Calculated properties

When monoclinic HfTaRu₂O₈ [C2/m] is calculated with DFT-r2SCAN, the ΔE_f is -2.33 eV per atom. We ran r2SCAN+D3(BJ) on monoclinic C₃H₉ClGe [P2₁/m] (pressurized to 4 GPa) and found that its conduction-band effective mass is 1.25 m0. When trigonal SrSiTaVO₈ [P3] is calculated with DFT-r2SCAN, the ΔE_f is -2.85 eV per atom. We ran MACE-MPA-0 (machine-learned potential) on monoclinic Sn₃Sb₂Se₃Te₃ [C2/m] (remark: without LO-TO splitting) and found that its maximum zone-center phonon frequency (no LO-TO splitting) is 129 cm^-1. We ran vdW-DF3-opt1 on orthorhombic La₂MoO₆ [Ccce] and found that its computed minimum direct band gap is 2.795 eV. Measurements on La2MoO6 (I-42m) find a band gap of 3.65 eV (powder, absorption edge from reflection spectrum). When Ti2VNi3 [R-3m] is calculated with vdW-DF2, the N(E) within ~0.2 eV of E_F is 1.415 states/eV per atom. We ran TM on monoclinic MnO₄ [P2/m] (without spin polarization) and found that its N(E) within ~0.4 eV of E_F is 0.660 states/eV per atom. When orthorhombic Mg₃Y₂CuAu [Amm2] is calculated with DFT-r2SCAN, the lattice parameter a is 3.548 angstrom, the b-axis lattice constant is 4.450 angstrom, the lattice constant c is 20.61 angstrom, the crystallographic density D_x is 5.218 g cm⁻³, the mean distance to the closest neighbouring atom is 2.881 angstrom and the shortest Y–neighbor distance in the first coordination shell is 2.952 angstrom. We ran DFT (LDA) on trigonal CsMnVF₆ [P-31m] and found that its N(E) within ~0.4 eV of E_F is 0.517 states/eV per atom, its spin polarization near the Fermi level is 100 % and its max. atomic spin moment m_s is 4.210 Bohr magnetons. We ran MS-B86bl on cubic Cs₂WI₆ [Fm-3m] and found that its N(E) within ~0.2 eV of E_F is 1.566 states/eV per atom. When rhombohedral Ca₂AuP [R3m] is calculated with PET-OMat-S (machine-learned potential), the compression modulus is 37 GPa. When tetragonal Cs₂IrCl₂Br₄ [I4/mmm] is calculated with DFT-PBEsol, the ΔE_f is -1.19 eV per atom. We ran rev-vdW-DF2 on HfNbS3Te [P3m1] (-0.75% uniaxial strain along [1-100]) and found that its cell volume per atom is 22.0 Å³/atom. When cubic lanthanum aluminate is calculated with DFT-PBEsol (remark: without LO-TO splitting), the maximum zone-center phonon frequency (no LO-TO splitting) is 680 cm^-1. We ran DFT-r2SCAN on La4SnSbTe2 [P2/m] and found that its ΔE_f is -1.59 eV per atom. When HfSn2Se6 [R-3] is calculated with r2SCAN+D3(BJ), the computed energy band gap is 0.41 eV. When TaTiNbW4Cr [R-3m] (R-3m order with 100% unlike pairs) is calculated with r2SCAN+rVV10, the cell volume per atom is 15.7 Å³/atom. When hexagonal diamond silicon [P6₃/mmc] (strained +1.5% in shear between [11-20] and [0001]) is calculated with vdW-DF3-opt1, the computed minimum direct band gap is 1.006 eV. When unstrained Si (Fd-3m) is measured, the smallest direct gap is 3.4 eV (298 K, at Γ). We ran r2SCAN+rVV10 on VTe2 [P63mc] (at 2 GPa) and found that its N(E) within ~0.2 eV of E_F is 0.692 states/eV per atom and its spin polarization near the Fermi level is 75.32 %. We ran MACE-MPA-0 (machine-learned potential) on tetragonal FeSn₄ [P4/mcc] and found that its compression modulus is 40 GPa. When tetragonal Ti₃MnPd₄ [P4/mmm] is calculated with PET-OMat-S (machine-learned potential), the G_H is 36.05 GPa, the aggregate Young's modulus Y (VRH) is 100.4 GPa, the second-order elastic constant C11 is 184.2 GPa, the second-order elastic constant C12 is 144.7 GPa, the second-order elastic constant C13 is 138.9 GPa and the second-order elastic constant C33 is 190.2 GPa. When rhombohedral SrInB₂O₆ [R-3] is calculated with DFT-PBEsol, the N(E) within ~0.2 eV of E_F is 0.554 states/eV per atom. When YCoMn [Pmma] is calculated with PET-OMat-S (machine-learned potential), the compression modulus is 112 GPa. We ran rev-vdW-DF2 on hexagonal GST [P-3m1] (strained +3% in shear between [1-100] and [0001]) and found that its computed energy band gap is 0.00 eV. As measured, unstrained Ge2Sb2Te5 (hexagonal, P-3m1) has an optical gap of 0.5 eV. We ran PET-OMat-S (machine-learned potential) on orthorhombic Pt₂Ni₃AgAl₆ [Amm2] and found that its ΔE_f is -0.63 eV per atom. We ran optB88-vdW on cubic InCr₄NiSe₈ [F-43m] (remark: doubtful: it includes the strain energy of another functional's geometry) and found that its ΔE_f is -0.46 eV per atom. When rhombohedral CoRhCl₆ [R-3] (pressurized to 12 GPa) is calculated with MN12-SX, the total magnetic moment per atom is 0.00 μB/atom. We ran PBEsol+DMFT on tetragonal HfFe₄Al₈ [I4/mmm] (pressurized to 2.5 GPa) and found that its computed energy band gap is 0.00 eV. We ran DFT-r2SCAN on tetragonal CuSn [I4/mmm] and found that its cell volume per atom is 19.2 Å³/atom. As measured, CuSn (P63/mmc) has a volume of 19.33 Å³/atom (diffraction). We ran r2SCAN+rVV10 on triclinic ordered MoS₀.₅Se₁.₅ [P1] and found that its ΔE_f is -0.69 eV per atom. When trigonal CsPbInCl₆ [P312] (biaxially strained by -1.5% in the (0001) plane) is calculated with DFT-PBEsol, the E(ε) − E(0) is 1.315 meV atom⁻¹ and the average in-plane stress (σ_xx + σ_yy)/2 (tensile > 0) is -0.373 GPa. We ran DFT-HSE06 on β-Li3TaO4 [C2/c] (+1% uniaxial strain along [001]) and found that its cell volume per atom is 9.4 Å³/atom. As measured, unstrained Li3TaO4 (C2/c) has a volume of 9.43 Å³/atom (293 K, diffraction).